Calculated properties

Formula & Symmetry & System & lab value & Theory & Remark & Computed bandgap energy [eV] \\
\hline
GeSe2 & I-42d & on the lattice of GeS2 & unstrained GeSe2 (amorphous): optical gap 2.2 eV (optical absorption) & HSE06 & - & 2.2 \\
TaPbSe2 & P63/mmc & - & TaPbSe2 (P-6m2): band gap 0 eV (a metal, no gap) & HSE06 & - & 0.0 \\
Rb3KCu2Sb2 & Pm & uniaxial strain ε = -3.6% along [100] & - & HSE06 & - & 1.8 \\
CsIBr & Cm & Cm order with 100% unlike pairs & - & HISS & - & 3.2 \\
MgTa2O6 & P42/mnm & - & band gap 4.28 eV (absorption edge in optical transmission) & DD-RSH-CAM & - & 5.4 \\
Ag4PdCu3 & C2/m & - & - & r²SCAN & - & 0.0 \\
Ag3SnF7 & R3m & - & - & r²SCAN & - & 1.1 \\
BePb3S4 & P-43m & - & - & HSE06 & doubtful & 0.4 \\
RhSn2 & I4/mcm & biaxially strained by -1% in the (110) plane & unstrained RhSn2 (C16, I4/mcm): band gap 0 eV (a metal, no gap) & MGGAC & - & 0.0 \\
K2MnFeC6N6 & Fm-3m & - & - & HSE06 & - & 4.5 \\
C5H6O2 & P21/c & under 1.5 GPa & - & BEEF-vdW & - & 2.9 \\
Li4HF3 & Pm-3m & uniaxial strain ε = -0.75% along [111] & - & TPSSh & - & 8.4 \\
PdTeO3 & P21/m & biaxially strained by -1% in the (001) plane & - & PBEsol+DMFT & - & 1.0 \\
IrIn2 & Fddd & biaxially strained by -1.5% in the (001) plane & - & r²SCAN+SOC & - & 0.0 \\
SrSnZr2O6 & R3 & - & - & GW (G0W0 from HSE06) & - & 4.7 \\
SnPt2S2Se4 & P3m1 & - & - & rev-vdW-DF2 & - & 0.0 \\
Sr2ZrTiO6 & P4/mmm & - & - & GW (G0W0 from r²SCAN) & - & 3.6 \\
Hg7O3Cl2 & Pbcm & biaxially strained by -1% in the (001) plane & - & HSE06 & - & 1.9 \\
BeMnS2 & I-42d & - & - & DSH & - & 4.3 \\
ordered Sc0.25Al0.75N & R3m & - & - & LAK & - & 3.7 \\
silver aluminum telluride & Fdd2 & - & AgAlTe2 (chalcopyrite, I-42d): band gap 2.27 eV (direct) & HSE06 & - & 2.1 \\
Ba2ZrHfO6 & P4/mmm & - & - & SCAN & - & 3.8 \\
C6H10Se6 & C2 & under 6 GPa & - & evGW0@PBEsol & - & 2.0 \\
MgCd3S4 & P21/m & - & - & PBEsol & - & 0.5 \\
HfRhAgSn & F-43m & at the lattice parameters of TiRhAgSn & - & BLYP & - & 0.0 \\
Hf2ZrNi4Ge2Si2 & Immm & - & - & HSE06 & - & 0.0 \\
Rb2TlTb3S6 & C2/m & under 0.5 GPa & - & PBEsol & - & 0.2 \\
ZrNi4Sb & F-43m & - & - & HSE03 & - & 0.0 \\
Rb2CuAuC4 & P4/mmm & - & - & HSE06 & - & 3.0 \\
EuS2 & P21/c & - & - & PBEsol & - & 0.0 \\
Al3InS4F4 & P3m1 & - & - & HSEsol & - & 4.5 \\
CuOF & C2/m & - & - & rVV10 & - & 0.0 \\